At the HISS level, LaAgSeTe (11-20) (R-3m) (7.1 Å thin film) shows an ionization potential of 5.13 eV. According to SevenNet-l3i5 (machine-learned potential), neutral La on the Zn site in La4Zn2In (R-3m) (28-atom simulation cell, with respect to the elemental phases) has a formation energy of 0.89 eV. At the DFT-PBEsol level, the (110) surface of Sc2Zr3Ni2 (C2/m) (9.3 Å film) shows a surface energy of 1.80 J/m2. At the DFT-PBEsol level, ZnVO3 (100) (Pnma) (10.2 Å thin film) shows a density of states within about 0.2 eV of the Fermi level of 0.258 states/eV per atom, a spin polarisation near the Fermi level of 98.67 % and a largest spin moment on one atom of 1.070 μB. At the r2SCAN+SOC level, a Bi dopant on a Se site in Sr3Sc2Cu2O5Se2 (I4/mmm) (sublattice concentration 1/4) (remark: doubtful: it includes the strain energy of another functional's geometry) shows a substitution energy of 2.64 eV. At the hybrid DFT (HSE06) level, a (100)-oriented film of tungsten monoboride (WB) (thickness ~10 Å, V replacing the outermost W atoms) (remark: doubtful) shows a work function of 3.70 eV. According to DD-RSH-CAM, RbCl2F (P4/mmm) has a theoretical widest gap near the Fermi level of 6.651 eV and a theoretical gap between filled and empty levels of 6.651 eV. At the hybrid DFT (HSE06) level, Au2AgInSb (11-20) (P3m1) (6.4 Å thin film) shows a work function of 4.50 eV. At the DFT-PBEsol level, Ni2TlSe2 (I4/mmm) shows a volume of 19.0 Å³/atom. In experiments on it, the volume is 20.28 Å³/atom (diffraction). According to BEEF-vdW, MnAu4Ag (101) (P4/mmm) (6.3 Å thin film) (remark: not the ground state) has a theoretical band gap of 0.00 eV. According to DFT (r2SCAN), tetragonal silver tantalate (101) (8.0 Å thin film) has an ionization potential of 6.58 eV. At the DFT-PBEsol level, Hf3RhAu2Al3 (P-62m) shows a density of states within about 0.2 eV of the Fermi level of 0.484 states/eV per atom, a shear modulus (Hill average) of 73.12 GPa, a Young's modulus (Hill average) of 190.4 GPa, an elastic constant C11 of 240.3 GPa, an elastic constant C12 of 105.0 GPa and an elastic constant C13 of 131.5 GPa.